Calculated properties

crystal; symmetry; system; theory; remark; result; lab value
Mg2PN3; Cmc21; -; DFT-HSE06; -; "a 9.701 Å; unit cell dimension b 5.641 Å; lattice constant c 4.693 Å; calculated density 3.145 g/cm³; mean nearest-neighbour distance 1.774 Å; shortest P nearest-neighbour distance 1.611 Å"; a = 9.705 Å (powder X-ray diffraction, on the paper's own axes)
CoPdAu2Sn4; C2/m; -2.4% (100) biaxial strain; DFT-r2SCAN; -; "a 13.09 Å; unit cell dimension b 4.060 Å; lattice constant c 7.063 Å; calculated density 10.83 g/cm³; mean nearest-neighbour distance 2.642 Å; shortest Au nearest-neighbour distance 2.750 Å"; -
W3Se4STe; Cm; at 2 GPa; r2SCAN+D3(BJ); -; "a 12.98 Å; unit cell dimension b 3.300 Å; lattice constant c 10.11 Å; calculated density 9.393 g/cm³; mean nearest-neighbour distance 2.500 Å; shortest Te nearest-neighbour distance 2.703 Å"; -
Co2PdSiO4; Fmm2; -; DFT-r2SCAN; -; "a 6.605 Å; unit cell dimension b 6.640 Å; lattice constant c 8.542 Å; calculated density 5.610 g/cm³; mean nearest-neighbour distance 1.792 Å; shortest O nearest-neighbour distance 1.632 Å"; -
Ge7C; P-43m; -0.8% (111) biaxial strain; DFT-r2SCAN; -; "a 5.386 Å; calculated density 5.533 g/cm³; mean nearest-neighbour distance 2.221 Å; shortest Ge nearest-neighbour distance 2.103 Å; maximum first-shell Ge–neighbour separation r_max 2.425 Å; lattice strain perpendicular to the (111) planes 0.332 %"; -
CoSn4; P4/nbm; -0.5% biaxial strain in the (001) plane; DFT-PBEsol; -; "a 6.131 Å; lattice constant c 5.707 Å; calculated density 8.264 g/cm³; mean nearest-neighbour distance 2.661 Å; shortest Co nearest-neighbour distance 2.661 Å; maximum first-shell Co–neighbour separation r_max 2.661 Å"; -
UCo3; R-3m; +4.5% (0001) biaxial strain; DFT-PBEsol; -; "a 4.924 Å; lattice constant c 22.93 Å; calculated density 12.88 g/cm³; mean nearest-neighbour distance 2.478 Å; shortest U nearest-neighbour distance 2.785 Å; maximum first-shell U–neighbour separation r_max 3.197 Å"; unstrained UCo3 (PuNi3 type, R-3m): a = 4.849, c = 24.317 Å (X-ray diffraction)
NbMoCo8Al2; P3m1; -; DFT-PBEsol; -; "a 4.641 Å; lattice constant c 7.515 Å; calculated density 8.463 g/cm³; mean nearest-neighbour distance 2.407 Å"; -
Ga4Al3P3Sb4; R3m; -; DFT-r2SCAN; -; "a 4.148 Å; lattice constant c 71.23 Å; calculated density 4.411 g/cm³; mean nearest-neighbour distance 2.474 Å"; -
Mo3Se2S2Te2; Cm; -; r2SCAN+rVV10; -; "a 13.41 Å; unit cell dimension b 3.340 Å; lattice constant c 10.19 Å; calculated density 6.616 g/cm³; mean nearest-neighbour distance 2.505 Å; angle between the a and c axes of the conventional cell 122.7 degrees"; -
RhNiZnGa; F-43m; -; DFT-r2SCAN; -; "a 5.869 Å; calculated density 9.747 g/cm³; mean nearest-neighbour distance 2.541 Å; shortest Zn nearest-neighbour distance 2.541 Å; maximum first-shell Zn–neighbour separation r_max 2.541 Å"; -
SrNi2P2; I4/mmm; +1.2% biaxial strain in the (110) plane; DFT-r2SCAN; -; "a 3.888 Å; lattice constant c 11.26 Å; calculated density 5.208 g/cm³; mean nearest-neighbour distance 2.429 Å; shortest P nearest-neighbour distance 2.232 Å; maximum first-shell P–neighbour separation r_max 2.232 Å"; -
auric chloride; P21/c; -; HSE06+D3; -; "a 6.720 Å; unit cell dimension b 11.24 Å; lattice constant c 6.657 Å; calculated density 4.418 g/cm³; mean nearest-neighbour distance 2.267 Å; angle between the a and c axes of the conventional cell 114.9 degrees"; a = 6.57, b = 11.04, c = 6.44 Å (X-ray cell quoted from Acta Cryst. 11, on the paper's own axes), density 4.7 g/cm³ (monoclinic, 298 K)
Fe5GaIn2; P4/mmm; at 5 GPa; DFT-r2SCAN; -; "a 6.279 Å; lattice constant c 5.658 Å; calculated density 8.614 g/cm³; mean nearest-neighbour distance 2.577 Å; shortest Fe nearest-neighbour distance 2.520 Å; maximum first-shell Fe–neighbour separation r_max 3.140 Å"; -
MnFePd2Ni4; P4/mmm; +1% (001) biaxial strain; DFT-PBEsol; -; "a 3.678 Å; lattice constant c 7.123 Å; calculated density 9.624 g/cm³; mean nearest-neighbour distance 2.550 Å; shortest Ni nearest-neighbour distance 2.539 Å; maximum first-shell Ni–neighbour separation r_max 2.601 Å"; -
caesium hexachloroantimonate; R-3m; -; DFT-HSE06; -; "a 7.094 Å; lattice constant c 19.21 Å; calculated density 2.780 g/cm³; mean nearest-neighbour distance 2.579 Å"; -
ordered MgTe0.25Se0.25S2.5; P-1; at 1 GPa; DFT-r2SCAN; -; "a 6.542 Å; unit cell dimension b 6.767 Å; lattice constant c 8.729 Å; calculated density 3.116 g/cm³; mean nearest-neighbour distance 2.352 Å; shortest Mg nearest-neighbour distance 2.454 Å"; -
Ta3Ir4Al; P4/mmm; -; DFT-r2SCAN; -; "a 2.885 Å; lattice constant c 14.68 Å; calculated density 18.19 g/cm³; mean nearest-neighbour distance 2.714 Å"; -
beta-plumbous oxide; -; -; HSE06+D3; -; "a 6.047 Å; unit cell dimension b 5.650 Å; lattice constant c 4.702 Å; calculated density 9.228 g/cm³; mean nearest-neighbour distance 2.220 Å; shortest Pb nearest-neighbour distance 2.220 Å"; a = 5.891, b = 5.489, c = 4.775 Å (diffraction, on the paper's own axes), density 9.641 g/cm³ (massicot (β), X-ray density)
TiCu5; F-43m; -; DFT-r2SCAN; -; "a 6.693 Å; calculated density 8.099 g/cm³; mean nearest-neighbour distance 2.498 Å; shortest Ti nearest-neighbour distance 2.776 Å; maximum first-shell Ti–neighbour separation r_max 2.898 Å"; -
Ga2B2N3As; P3m1; at 2 GPa; r2SCAN+rVV10; -; "a 2.619 Å; lattice constant c 16.21 Å; calculated density 4.797 g/cm³; mean nearest-neighbour distance 1.869 Å; shortest As nearest-neighbour distance 1.919 Å; maximum first-shell As–neighbour separation r_max 1.919 Å"; -
Hf4CrCN4; I4mm; -; DFT-r2SCAN; -; "a 3.190 Å; lattice constant c 22.34 Å; calculated density 12.19 g/cm³; mean nearest-neighbour distance 2.176 Å"; -
PbBi2Te2Se2; P2/m; +1.5% uniaxial strain along [100]; r2SCAN+rVV10; -; "a 7.557 Å; unit cell dimension b 4.312 Å; lattice constant c 14.13 Å; calculated density 7.629 g/cm³; mean nearest-neighbour distance 3.012 Å; shortest Se nearest-neighbour distance 2.868 Å"; -
Zr6MnSn2; P-62m; -; DFT-r2SCAN; -; "a 7.998 Å; lattice constant c 3.492 Å; calculated density 7.208 g/cm³; mean nearest-neighbour distance 2.836 Å; shortest Zr nearest-neighbour distance 2.601 Å; maximum first-shell Zr–neighbour separation r_max 3.492 Å"; -
HfZr3O8; P1; +0.75% biaxial strain in the (001) plane; DFT-r2SCAN; -; "a 5.098 Å; unit cell dimension b 5.122 Å; lattice constant c 5.244 Å; calculated density 7.036 g/cm³; mean nearest-neighbour distance 2.074 Å; shortest O nearest-neighbour distance 2.035 Å"; -
Cu2HgSnTe4; I-42m; -2.4% strain applied along the [001] axis; DFT-r2SCAN; -; "a 6.319 Å; lattice constant c 12.07 Å; calculated density 6.593 g/cm³; mean nearest-neighbour distance 2.641 Å; shortest Sn nearest-neighbour distance 2.804 Å; maximum first-shell Sn–neighbour separation r_max 2.804 Å"; unstrained Cu2HgSnTe4 (tetragonal, I-42m): a = 6.162 Å, density 6.66 g/cm³ (directly measured density)
Cs2Rb2AgAuP2; C2; -; DFT-HSE06; -; "a 7.870 Å; unit cell dimension b 10.68 Å; lattice constant c 6.436 Å; calculated density 4.932 g/cm³; mean nearest-neighbour distance 3.001 Å; angle between the a and c axes of the conventional cell 90.26 degrees"; -
ordered SrTe0.25Se0.75; P4/mmm; -; DFT-HSE06; -; "a 4.520 Å; lattice constant c 12.76 Å; calculated density 4.556 g/cm³; mean nearest-neighbour distance 3.134 Å"; -
ordered SnSSe0.5Te0.5; Cm; -; r2SCAN+rVV10; -; "a 14.12 Å; unit cell dimension b 3.832 Å; lattice constant c 6.605 Å; calculated density 5.333 g/cm³; mean nearest-neighbour distance 2.676 Å; angle between the a and c axes of the conventional cell 117.7 degrees"; -
BaSr3O3; Imm2; -1% (001) biaxial strain; DFT-HSE06; -; "a 8.070 Å; unit cell dimension b 8.150 Å; lattice constant c 11.71 Å; calculated density 3.864 g/cm³; mean nearest-neighbour distance 2.436 Å; shortest Sr nearest-neighbour distance 2.396 Å"; -
NbRuCoPt; Pmmm; -1.5% (001) biaxial strain; DFT-r2SCAN; -; "a 3.686 Å; unit cell dimension b 3.715 Å; lattice constant c 4.004 Å; calculated density 13.57 g/cm³; mean nearest-neighbour distance 2.617 Å; shortest Nb nearest-neighbour distance 2.617 Å"; -
Pb2MnReO6; Fm-3m; -; DFT-PBEsol; doubtful; "a 7.872 Å; calculated density 10.23 g/cm³; mean nearest-neighbour distance 2.123 Å"; -